Calculated properties

LDA predicts that ZrSe2 in Fm-3m has a mean Fermi velocity ⟨v_F⟩ of 3.287 10⁵ m/s. SCAN gives AgTe2Se in I4/mmm a mean Fermi velocity ⟨v_F⟩ of 8.201 10⁵ m/s. LDA (VWN) predicts that NiMnCoFe in Pmmm (remark: doubtful) has a mean Fermi velocity ⟨v_F⟩ of 2.006 10⁵ m/s. LDA predicts that CoHgAsBr in P3m1 has a mean Fermi velocity ⟨v_F⟩ of 2.963 10⁵ m/s. PBEsol predicts that NaZn2 in P6/mmm (at 8 GPa) (remark: doubtful) has a mean Fermi velocity ⟨v_F⟩ of 9.781 10⁵ m/s. PBE predicts that AlFeCo2 in Fm-3m (+0.5% uniaxial strain parallel to [001]) has a mean Fermi velocity ⟨v_F⟩ of 6.375 10⁵ m/s, a highest spin magnetic moment among all atomic sites of 2.742 μ_B, a total energy per atom referenced to zero strain of 0.103 meV per atom and a uniaxial stress (tension positive) of 0.740 GPa. Measurements on CoFe0.5Al0.5 (Pm-3m) find an ordered moment of 2.68 μB (film, 10 nm, for Fe, 300 K, XMCD sum rules). revPBE predicts that MgGePBi in R3m (under an applied pressure of 2 GPa) has a mean Fermi velocity ⟨v_F⟩ of 7.896 10⁵ m/s. PBEsol predicts that B2 RhAl in Pm-3m has a mean Fermi velocity ⟨v_F⟩ of 5.735 10⁵ m/s, a VRH shear modulus G of 100.3 GPa, a polycrystalline Young's modulus (Hill) of 260.2 GPa, a c11 of 315.3 GPa, a c12 of 162.3 GPa and a c44 of 120.3 GPa. PBE+D3(BJ) predicts that AgNS2 in Imm2 has a mean Fermi velocity ⟨v_F⟩ of 4.162 10⁵ m/s. PBEsol predicts that α-NiS (-1.2% (11-20) biaxial strain) (remark: doubtful) has a mean Fermi velocity ⟨v_F⟩ of 3.542 10⁵ m/s. PBE+D3(BJ) gives 1T-PtSe2 in P-3m1 (remark: doubtful) a mean Fermi velocity ⟨v_F⟩ of 4.348 10⁵ m/s. PBEsol+SOC predicts that NbTaP2 in P-6m2 (under biaxial strain of +2.25% in the (0001) plane, other dimensions fixed) has a mean Fermi velocity ⟨v_F⟩ of 3.246 10⁵ m/s. SCAN predicts that MoHfN2 in P-3m1 (+1.5% uniaxial strain parallel to [1-100]) (remark: doubtful) has a mean Fermi velocity ⟨v_F⟩ of 3.500 10⁵ m/s. PBEsol gives simple cubic Sb a mean Fermi velocity ⟨v_F⟩ of 15.86 10⁵ m/s. LDA gives InAs in Pmmn (remark: doubtful) a mean Fermi velocity ⟨v_F⟩ of 9.835 10⁵ m/s. PBE predicts that NbC in P6_3/mmc (remark: doubtful) has a mean Fermi velocity ⟨v_F⟩ of 4.243 10⁵ m/s. PW91 predicts that CrZrCSi in R3m (under an applied pressure of 6 GPa) has a mean Fermi velocity ⟨v_F⟩ of 2.187 10⁵ m/s. PBEsol predicts that D03 NiFe3 (under an applied pressure of 12 GPa) has a mean Fermi velocity ⟨v_F⟩ of 1.845 10⁵ m/s, a spin polarisation near the Fermi level of -56.02 % and a highest spin magnetic moment among all atomic sites of 2.549 μ_B. PBE predicts that WMoN2 in P-3m1 (-1% biaxial strain in the (0001) plane) has a mean Fermi velocity ⟨v_F⟩ of 7.167 10⁵ m/s, a total energy per atom referenced to zero strain of 4.482 meV per atom and an average of the two in-plane principal stresses (tension taken as positive) of -7.002 GPa. LDA predicts that HfZrN2 in P-6m2 (remark: doubtful) has a mean Fermi velocity ⟨v_F⟩ of 4.850 10⁵ m/s. LDA gives MoHf in P-6m2 (remark: doubtful) a mean Fermi velocity ⟨v_F⟩ of 2.805 10⁵ m/s. PBEsol gives fcc Ag a mean Fermi velocity ⟨v_F⟩ of 14.17 10⁵ m/s, a VRH shear modulus G of 35.70 GPa, a polycrystalline Young's modulus (Hill) of 97.41 GPa, a Poisson's ratio from the Hill-averaged bulk and shear moduli of 0.364, a longitudinal wave speed c_L in a polycrystal of 3.937 km s⁻¹ and a transverse acoustic velocity v_T in polycrystalline form of 1.820 km s⁻¹. In the lab, Ag (Fm-3m) shows a shear modulus of 28 GPa (single crystal), a Young's modulus of 82.7 GPa (293 K, isotropic aggregate), a Poisson's ratio of 0.367 (293 K, isotropic aggregate), a longitudinal speed of sound of 3.65 km/s (isotropic) and a transverse speed of sound of 1610 m/s (298 K). PBE gives cubic NbN (remark: doubtful) a mean Fermi velocity ⟨v_F⟩ of 8.146 10⁵ m/s, a c11 of 644.9 GPa, a Poisson's ratio from the Hill-averaged bulk and shear moduli of 0.322 and a longitudinal wave speed c_L in a polycrystal of 7.600 km s⁻¹. When it is measured, the C11 is 608 GPa (295 K, neutron scattering) and the Poisson's ratio is 0.26 (sound velocity). When NbN (hexagonal epsilon-NbN, P63/mmc) is measured, the longitudinal speed of sound is 8.77 km/s (ceramic, 300 K, ultrasonic interferometry). r²SCAN predicts that AuCu3-type Sn3Th (remark: doubtful) has a mean Fermi velocity ⟨v_F⟩ of 5.878 10⁵ m/s. PBE predicts that VTaC2 in P-6m2 (remark: doubtful) has a mean Fermi velocity ⟨v_F⟩ of 3.618 10⁵ m/s. r2SCAN+rVV10 predicts that ZrN in P6_3/mmc (remark: doubtful) has a mean Fermi velocity ⟨v_F⟩ of 4.632 10⁵ m/s. AM05 predicts that CdTe in P6_3/mmc has a mean Fermi velocity ⟨v_F⟩ of 4.587 10⁵ m/s. PBE gives SnAgAu in R3m (remark: doubtful) a mean Fermi velocity ⟨v_F⟩ of 9.228 10⁵ m/s. PBE gives InSbPAs in Pmm2 (+1.5% biaxial strain in the (010) plane) (remark: doubtful) a mean Fermi velocity ⟨v_F⟩ of 6.207 10⁵ m/s. LDA (VWN)+SOC predicts that Al2PSb in R-3m (remark: doubtful) has a mean Fermi velocity ⟨v_F⟩ of 9.696 10⁵ m/s. PBEsol predicts that AgMo in Cmmm (remark: doubtful) has a mean Fermi velocity ⟨v_F⟩ of 5.085 10⁵ m/s. PBEsol predicts that TiSe2 in P-3m1 (using the SnSe2 cell parameters) has a mean Fermi velocity ⟨v_F⟩ of 2.016 10⁵ m/s.